DFT results

alpha-calcium tetraborate; BEEF-vdW; V/N: 10.3 Å3/atom
B2 RhAl (space group Pm-3m); AM05; V/N: 13.1 Å3/atom
monoclinic NaCeP2Se6 (space group P2_1/c, no. 14); PBEsol; V/N: 25.0 Å3/atom [measured: volume = 25.52 Å³/atom (293 K, diffraction)]
pyrochlore ytterbium titanate; SCAN; V/N: 11.3 Å3/atom [measured: volume = 11.48 Å³/atom (293 K, diffraction)]
cubic Cd4As2Br3 (space group Pa-3, no. 205); r2SCAN; V/N: 28.8 Å3/atom [measured: volume = 27.95 Å³/atom (150 K, diffraction)]
KYbSiS4 (space group P21); vdW-DF2; V/N: 26.3 Å3/atom [measured: volume = 24.10 Å³/atom (298 K, diffraction)]
β-CdP2 (space group P43212); HSE06; V/N: 23.4 Å3/atom [measured: volume = 23.04 Å³/atom (diffraction)]
monoclinic chromium tetraphosphide (space group C2/c, no. 15); vdW-DF3-opt2; V/N: 14.8 Å3/atom
tetragonal potassium superoxide; r2SCAN0; V/N: 16.8 Å3/atom [measured: volume = 18.16 Å³/atom (diffraction)]
rock-salt rubidium fluoride (space group Fm-3m, no. 225); rev-vdW-DF2; V/N: 22.5 Å3/atom [measured: volume = 22.43 Å³/atom (diffraction)]
kalininite (zinc thiochromite); HSE06; V/N: 17.9 Å3/atom [measured: volume = 17.72 Å³/atom (diffraction)]
mixed-valence perovskite CsAuCl3; HSE06; V/N: 32.9 Å3/atom [measured: volume = 30.49 Å³/atom (diffraction)]
fluorite ceria; HSE06; V/N: 13.1 Å3/atom [measured: volume = 13.19 Å³/atom (295 K, diffraction)]
Nb (space group Im-3m); r2SCAN, at 300 K with vibrations; V/N: 18.1 Å3/atom [measured: volume = 18.07 Å³/atom (diffraction)]
skutterudite LaRu4P12; r2SCAN; V/N: 15.5 Å3/atom
Fe2Mo3O8 (space group P63mc); vdW-DF-cx; V/N: 10.9 Å3/atom [measured: volume = 11.16 Å³/atom (diffraction)]
ThCr2Si2-type LaPd2As2; MS2; V/N: 19.0 Å3/atom
tetragonal cerium tetraboride (space group P4/mbm, no. 127); RPBE; V/N: 10.7 Å3/atom [measured: volume = 10.62 Å³/atom (diffraction)]
alpha-chromia; HSE06+D3; V/N: 9.4 Å3/atom [measured: volume = 9.64 Å³/atom (diffraction)]
monoclinic Ba3V4O13 (space group C2/c, no. 15); r2SCAN+D3; V/N: 16.6 Å3/atom [measured: volume = 16.68 Å³/atom (diffraction)]
Heusler Pd2TiSn; MS2; V/N: 16.5 Å3/atom
Si2ON2 (space group Cmc21); r2SCAN; V/N: 11.9 Å3/atom [measured: volume = 11.70 Å³/atom (diffraction)]
Ba3Sr2Ti5O15 (space group C2/m); r2SCAN0; V/N: 12.2 Å3/atom
MoPt2-type VPt2; r2SCAN-L; V/N: 14.7 Å3/atom [measured: volume = 14.39 Å³/atom (diffraction)]
Lu5Sn3 (space group P63/mcm); optB88-vdW; V/N: 26.1 Å3/atom
monoclinic Bi2Hg3S2Cl8 (space group C2/m, no. 12); optB86b-vdW; V/N: 26.8 Å3/atom [measured: volume = 26.40 Å³/atom (293 K, diffraction)]
delta′-LiAl3 (space group Pm-3m, no. 221); HSE06; V/N: 16.2 Å3/atom
B1 lithium chloride; optB86b-vdW; V/N: 16.5 Å3/atom [measured: volume = 17.00 Å³/atom (diffraction)]
orthorhombic iron ditelluride; HSE06; V/N: 21.2 Å3/atom [measured: volume = 21.44 Å³/atom (diffraction)]
CuFeSe2 (space group P-42m); r2SCAN+D4; V/N: 20.9 Å3/atom [measured: CuFeSe2 (P-42c): volume = 21.12 Å³/atom (diffraction)]
Th3P4-type La3S4; PBE+D3; V/N: 23.0 Å3/atom [measured: volume = 23.76 Å³/atom (diffraction)]
cubic uranium trisilicide (space group Pm-3m, no. 221); revPBE+D3; V/N: 15.3 Å3/atom [measured: volume = 16.44 Å³/atom (diffraction)]